Task: estimate the r²SCAN result for rhombohedral CaCN2 (R-3m).
Answer: calculated minimum direct band gap 4.846 eV

Q: What does mBJ give for ZnO (F-43m) (at 6 GPa)?
A: The calculated minimum direct band gap is 2.493 eV.
Measurements on ZnO (zinc blende, F-43m) at ambient pressure find a band gap of 3.27 eV.

Q: What does HSE give for cubic BAs?
A: The calculated minimum direct band gap is 4.132 eV.
Measurements on BAs (F-43m) find a smallest direct gap of 4.12 eV (298 K, ellipsometry).

Q: What does GLLB-SC give for rhombohedral GeC (R-3m) (-1.2% isotropic strain within the (0001) plane)?
A: The calculated minimum direct band gap is 2.266 eV.

Q: What does HSE give for rhombohedral ScInN2 (R-3m)?
A: The calculated minimum direct band gap is 3.821 eV.

Q: What does HSE06+D3(BJ) give for trigonal CdHgSSe (P3m1)?
A: The calculated minimum direct band gap is 0.809 eV.

Task: estimate the r²SCAN result for cubic ZnSe (uniaxial strain ε = -2.4% along [001]).
Answer: calculated minimum direct band gap 1.813 eV
As measured, unstrained ZnSe (cubic, F-43m) has a band gap of 2.67 eV (300 K).

Task: estimate the optB86b-vdW result for rutile SnO2.
Answer: calculated minimum direct band gap 0.810 eV
When it is measured, the band gap is 3.6 eV (rutile, single crystal).

Q: What does HSE06@PBE give for YInN2 (P3m1)?
A: The calculated minimum direct band gap is 1.653 eV.

Task: estimate the optB88-vdW result for rhombohedral RbLaS2 (R-3m).
Answer: calculated minimum direct band gap 2.703 eV

Q: What does PBE0@PBE give for AlB2N3 (I-4m2) (-1.6% biaxial strain in the (001) plane)?
A: The calculated minimum direct band gap is 5.812 eV.

Task: estimate the GW (G0W0 from PBE) result for rhombohedral LaOF (R-3m).
Answer: calculated minimum direct band gap 6.955 eV

Q: What does HSE give for CdHgTe2 (R3m)?
A: The calculated minimum direct band gap is 0.305 eV.

Q: What does GW (G0W0 from PBE) give for cubic CdF2 (+2.25% (001) biaxial strain, out-of-plane dimension fixed)?
A: The calculated minimum direct band gap is 5.980 eV.
As measured, unstrained CdF2 (Fm-3m) has a smallest direct gap of 8.4 eV.

Q: What does HSE06@PBE give for rhombohedral Al2SeS (R3m) (using the Ga2SeS cell parameters)?
A: The calculated minimum direct band gap is 2.846 eV.

Task: estimate the DFT-LDA result for HfSiC2 (R3m).
Answer: calculated minimum direct band gap 1.168 eV